Computed values

compound & symmetry & case & functional & remark & result & measured \\
\hline
MnPd5S & P4/mmm & Mg substituting for Mn, 1 in 4 & DFT-PBEsol & - & electronic DOS in a window of about ±0.4 eV centered on the Fermi energy 0.421 states/eV per atom; near-EF spin polarization 15.23 %; total spin moment ms of the cell 14.49 Bohr magnetons; maximum spin magnetic moment on a single atom 4.144 Bohr magnetons & - \\
Pt₃MnLa₂As₄ & P4̄m2 & - & HISS & not the ground state & electronic DOS in a window of about ±0.4 eV centered on the Fermi energy 0.214 states/eV per atom; near-EF spin polarization 8.19 %; maximum spin magnetic moment on a single atom 4.396 Bohr magnetons & - \\
AlHf₄P & P4/mcc & Hf-site Y (YHf), 1 out of 16 & PET-OMAD-S (machine-learned potential) & - & substitution energy 0.59 eV & - \\
KCuCl2 & R-3m & (10-10) surface, 9.8 Å film & DFT-PBEsol & - & EA 3.03 eV & - \\
Ag₅Pt & P4/mmm & neutral Pt vacancy (VPt), 24-atom simulation cell, Pt-rich chemical potentials & DFT-HSE06 & doubtful: it includes the strain energy of another functional's geometry & E_f 0.84 eV & - \\
delafossite InAgO₂ & R3̄m & - & DFT-r2SCAN & - & theoretical min. direct gap 1.488 eV & smallest direct gap 3.0 eV (3-layer polytype, powder, diffuse reflectance) \\
Mo₃NbSe₄Te₄ & P3m1 & Mo-site In (InMo) (next to 6 Se), 1 out of 9 & vdW-DF-cx & - & electronic DOS in a window of about ±0.4 eV centered on the Fermi energy 0.529 states/eV per atom & - \\
ordered Cd₀.₇₅Zn₀.₂₅S₀.₇₅Te₀.₂₅ & Cm & Zn-site Mn (MnZn), 1 out of 4 & DFT (LDA) & - & total spin moment ms of the cell 5 Bohr magnetons; maximum spin magnetic moment on a single atom 4.348 Bohr magnetons & - \\